First-principles data

1. Lu3CuO6 [P-1], +3% uniaxial strain along [010]: DFT (PBEsol) mean atomic volume 12.3 Å³ per atom
2. trigonal Hf2SnS5Te [P3m1], (0001) in-plane biaxial strain of +4.5%: rev-vdW-DF2 mean atomic volume 25.0 Å³ per atom
3. cubic Sr [Im-3m], (111) in-plane biaxial strain of +1.5%: PET-OMAD-S (machine-learned potential) mean atomic volume 52.6 Å³ per atom [measured: unstrained Sr (Fm-3m): volume = 56.32 Å³/atom (diffraction)]
4. B2 TiRu [Pm-3m], -1.5% strain applied along the [111] axis: TPSS mean atomic volume 14.3 Å³ per atom [measured: unstrained TiRu (Pm-3m): volume = 14.47 Å³/atom (diffraction)]
5. Ru3CuAl4 [Pmmm]: DFT (PBEsol) mean atomic volume 13.2 Å³ per atom
6. LiNbRhIn [F-43m]: rSCAN mean atomic volume 15.7 Å³ per atom
7. Na2La2NCl5 [I4/mmm]: PBEsol+D3(BJ) mean atomic volume 26.0 Å³ per atom
8. triclinic NbPtS2TeSe [P1]: r2SCAN+D3(BJ) mean atomic volume 21.9 Å³ per atom
9. monoclinic FePd4Ni4 [C2/m]: SevenNet-l3i5 (machine-learned potential) mean atomic volume 13.0 Å³ per atom
10. orthorhombic Mn3Pt2PdNi2 [Pmmm]: DFT (PBEsol) mean atomic volume 13.1 Å³ per atom
11. Mg6GeO8 [Fm-3m], +1.6% biaxial strain in the (001) plane: rigid-ion Morse (force field) mean atomic volume 10.3 Å³ per atom
12. tetragonal SrCuIn3 [I4mm]: SevenNet-0 (machine-learned potential) mean atomic volume 25.6 Å³ per atom